First-principles data

Within HSE06, CsRbCdZn2O4 (space group Cm) (remark: doubtful: the cell and its end members may not have kept one structure) is found to have a ΔE_mix vs. C2/m Rb2CdZn2O4 and C2/m Cs2CdZn2O4 of 3.499 meV atom⁻¹.
Within PET-OMAD-S (machine-learned potential), CsInH4 (space group F-43m) is found to have a bulk modulus B0 of 3 GPa.
Within r²SCAN, B2AsSb (space group R3m) is found to have an average volume per atom of 16 A^3/atom.
In3GaN2As2 (space group Cm) (+0.5% biaxial strain in the (010) plane) was studied in GAM, where its average volume per atom equals 22 A^3/atom.
mercury(II) selenide (HgSe) (space group Cmc21) was studied in vdW-DF3-opt1, where its average volume per atom equals 29 A^3/atom. As measured, HgSe (F-43m) has a volume of 28.15 Å³/atom (diffraction).
Within PBEsol, ordered Mg0.4Cd0.6S (space group I-4m2) (remark: without LO-TO splitting) is found to have an ω_max(Γ) of 380 1/cm.
yttrium orthoniobate (YNbO4) (space group P2/c) was studied in r²SCAN, where its minimum distance from Nb to any other atom equals 1.858 Å.
Within LDA, Sc3Pd2Mg (space group P4/mmm) (remark: doubtful: it includes the strain energy of another functional's geometry) is found to have an E_form of -0.6 eV/atom.
Within PBEsol, ZnTl2SiP4 (space group I-42m) is found to have a me* of 0.05 mₑ.
K2VCl3F (space group Immm) was studied in MS1 (remark: not the ground state), where its calculated bandgap energy equals 1.6 eV.
K2HfH6 (space group P-62m) was studied in rSCAN, where its me* equals 1.46 mₑ.
Within BLYP, NbNiCu2 (space group Pmmn) (remark: doubtful: it includes the strain energy of another functional's geometry) is found to have an E_form of 0.0 eV/atom.
Within r²SCAN, Zr2Al (space group I4/mcm) is found to have a phonon-induced electrical resistivity parallel to the basal plane at room temperature of 52.04 μΩ-cm, a c-axis electron-phonon resistivity at room temperature of 32.29 μΩ-cm, an e-ph coupling constant of 0.542 and an electron mean free path (EMFP) at room temperature of 3.251 nm. As measured, Zr2Al (phase not stated) has a resistivity of 80 μΩ cm (293 K).
Rb2PdF5 (space group P4/mmm) (+2.4% (100) biaxial strain) was studied in BLYP, where its electronic density of states near the Fermi level (within about 0.2 eV) equals 0.075 states/eV per atom.
ordered CdS0.25Se0.5Te0.25 (space group Pmm2) was studied in LDA (remark: doubtful: it includes the strain energy of another functional's geometry), where its E_form equals -0.5 eV/atom.
Within GLLB-SC, TlBiS2 (space group R3m) is found to have a calculated smallest direct gap of 1.643 eV. In the lab, TlBiS2 (R-3m) shows a band gap of 0.4 eV.
Within rVV10, bromine(I) chloride (BrCl) (space group Cmcm) (remark: doubtful: it relaxed to a cell whose proportions differ from the given one's by over 8%) is found to have a lowest ω_opt(Γ) (< 0 if imaginary) of 46.44 1/cm.
Within HISS, ordered Hg0.5Zn0.5Te (space group I-42d) (under 1.5 GPa pressure) is found to have a calculated bandgap energy of 1.5 eV.
KRbLaYTe3S (space group Pm) was studied in HISS, where its isotropic aggregate VP equals 3.464 km s⁻¹, its transverse acoustic velocity vT in polycrystalline form equals 1.995 km s⁻¹ and its θD from elastic constants equals 199.5 K.
Within HSE06, MgSn2As2 (space group C2/m) is found to have a calculated bandgap energy of 0.0 eV.
YGa2 (space group P6/mmm) was studied in r²SCAN, where its electronic density of states near the Fermi level (within about 0.4 eV) equals 0.361 states/eV per atom and its ω_max(Γ) of the simulation cell equals 278.9 1/cm.
Within GFN1-xTB (tight binding), In3Al3NP5 (space group P3m1) is found to have an average volume per atom of 22 A^3/atom.
Ti5Ru (space group Cmmm) was studied in PBEsol, where its electronic density of states near the Fermi level (within about 0.2 eV) equals 1.273 states/eV per atom.
Within r²SCAN, chalcopyrite silver aluminum ditelluride is found to have a static relative permittivity of 10.
Within PBEsol, LuCoPO (space group P4/nmm) (+0.75% biaxial strain in the (001) plane) is found to have an average volume per atom of 14 A^3/atom.
NiC2N2SeS (space group Cm) was studied in rVV10, where its Poisson's ratio νH in the Hill approximation equals 0.303.
MgZn5S3Se3 (space group P3m1) was studied in PBEsol, where its elastic stiffness coefficient c13 equals 40.97 GPa, its elastic stiffness coefficient c33 equals 121.0 GPa, its elastic stiffness coefficient c44 equals 23.50 GPa, its Poisson's ratio νH in the Hill approximation equals 0.318, its isotropic aggregate VP equals 4.855 km s⁻¹ and its transverse acoustic velocity vT in polycrystalline form equals 2.508 km s⁻¹.
Within PBEsol, ordered Ga0.25Al0.25In0.5P0.25As0.75 (space group Pmm2) is found to have a calculated bandgap energy of 0.4 eV.
LaYRhNi (space group Amm2) was studied in HISS, where its calculated bandgap energy equals 0.0 eV.
BaPb3Ga4O10 (space group P1) was studied in PBEsol, where its bulk modulus B0 equals 63 GPa.
Cu2Al (space group P-3m1) was studied in MS-PBEl, where its calculated bandgap energy equals 0.0 eV.
Within LDA, L21 Co2FeAl (uniaxial strain ∥ [111]: -1.5%) is found to have a calculated bandgap energy of 0.0 eV.